DFT results

According to N12-SX, Ca2Pb4Te2Se3S (space group No. 47) (remark: doubtful: it includes the strain energy of another functional's geometry) has an alloy formation enthalpy from the Pmmm parent compounds Ca2Pb4Te3Se3 and Ca2Pb4Se3S3 of 2.992 meV atom⁻¹.
According to DFT-r2SCAN, Bi substituting for Se in Mg2Zn2SeTe3 (space group Pm) (1 in 4) has a unit-cell parameter a of 7.581 angstrom, a b of 4.395 angstrom, a c-axis length of 7.680 angstrom, an avg. dopant–NN distance (4 neighbors) of 2.782 angstrom and a per-atom volume change ΔV/V0 of 1.879 %.
At the DFT-PBEsol level, Hf5Fe4Zn (space group P4/mmm) shows a unit-cell parameter a of 3.112 angstrom, a c-axis length of 15.87 angstrom, a calculated density of 12.77 g/cm³, a mean NN distance of 2.697 angstrom and a minimum nearest-neighbour distance of 2.681 angstrom.
According to DFT-PBEsol, TiNiSi (space group P-62m) (remark: doubtful: the average over energy may be far from the value at the Fermi level itself, and can even change the other way) has a N(E) within ~0.4 eV of EF of 0.658 states/eV per atom.
At the DFT-HSE06 level, an As_In center (site 1 of 2) in In3Te4 (space group No. 166) (on 1 of 12 sublattice sites) shows a N(E) within ~0.4 eV of EF of 0.240 states/eV per atom.
According to DFT-HSE06, a neutral Ir_i center in Sr3NiIrO6 (space group No. 167) (44-atom cell, chemical potentials of the pure elements) (remark: doubtful: it includes the strain energy of another functional's geometry) has a defect formation enthalpy ΔHf of 3.91 eV.
At the DFT-r2SCAN level, a neutral Vac_Pt center in MnPt2Cu5 (space group No. 55) (32-atom supercell) shows a N(E) within ~0.4 eV of EF of 0.303 states/eV per atom, a net magnetic moment of the simulation cell (spin only) of 0.056 μ_B and a largest local magnetic moment (spin contribution) of 4.122 μ_B.
At the DFT-r2SCAN level, the (110) surface of LaN2 (space group Fm-3m) (4.1 Å film) shows a mean NN distance of 1.635 angstrom, a film thickness (nucleus to nucleus) of 1.846 angstrom and a minimum nearest-neighbour distance of 1.285 angstrom.
At the DFT-HSE06 level, the (110) surface of BeCu (space group Pm-3m) (9.4 Å film) (remark: doubtful: it includes the strain energy of another functional's geometry) shows a surface energy per unit area of 1.85 J/m2.
According to DFT-r2SCAN, Pt4GaSn (space group No. 123) has a unit-cell parameter a of 3.969 angstrom, a c-axis length of 6.828 angstrom, a calculated density of 14.96 g/cm³, a mean NN distance of 2.564 angstrom and a minimum nearest-neighbour distance of 2.536 angstrom.
At the DFT-HSE06 level, RuPt (space group No. 129) shows a N(E) within ~0.4 eV of EF of 0.708 states/eV per atom.
Measurements on ZrIrSb (F-43m) find an optical gap of 1.9 eV (diffuse reflectance). According to HSE12s+SOC, ZrIrSb (space group No. 111) has a computed electronic band gap of 0.00 eV.
At the r2SCAN+D3(BJ) level, Ta2Nb2MoSe10 (space group R3m) shows a unit-cell parameter a of 3.425 angstrom and a c-axis length of 95.98 angstrom.
At the r2SCAN+SOC level, a neutral Zn_Sb center (5-fold site) in Ti2ZnSb3 (space group No. 115) (24-atom supercell) shows a N(E) within ~0.4 eV of EF of 0.648 states/eV per atom.
According to r2SCAN+D3(BJ)-ATM, V2Si2O7 (space group No. 227) has a computed maximum gap around the Fermi energy of 1.569 eV and a computed HOMO-LUMO gap of 1.569 eV.
According to DFT-HSE06, the (100) surface of TiMo6 (space group No. 69) (slab thickness = 7.8 Å) (remark: doubtful: it includes the strain energy of another functional's geometry) has a surface energy per unit area of 3.42 J/m2.
According to DFT-PBEsol, a neutral Vac_Zn center in Mg2CdZn2O5 (space group No. 5) (30-atom cell, chemical potentials of the pure elements) has a defect formation enthalpy ΔHf of 6.18 eV.
At the DFT-HSE06 level, the (110) surface of SnPo (space group No. 216) (slab thickness = 5.1 Å) shows a computed electronic band gap of 1.41 eV.
At the GW (G0W0 from HSE06) level, Bi2S3O12 (space group No. 15) shows a computed maximum gap around the Fermi energy of 7.256 eV and a computed HOMO-LUMO gap of 7.256 eV.
At the PET-MAD-S 1.6 (machine-learned potential) level, a Se_C center in hexagonal WC (on 1 of 18 sublattice sites) shows a substitutional energy of 4.16 eV.
At the PBE0 level, Al substituting for Hg (site 2 of 2) in MgHgCdTe3 (space group P3m1) (1 in 6) shows a computed HOMO-LUMO gap of 0.000 eV.
According to HSE06+D3(BJ), a two-dimensional (2D) nanosheet of TaSnS4 (space group No. 12) (layer count 1) has a N(E) within ~0.2 eV of EF of 0.340 states/eV per atom.
According to SOGGA, Ni3Ga7 (space group No. 229) has a N(E) within ~0.4 eV of EF of 0.262 states/eV per atom.
According to DFT-PBEsol, the (110) surface of NbCoGe (space group F-43m) (6.0 Å film) has a computed electronic band gap of 0.00 eV.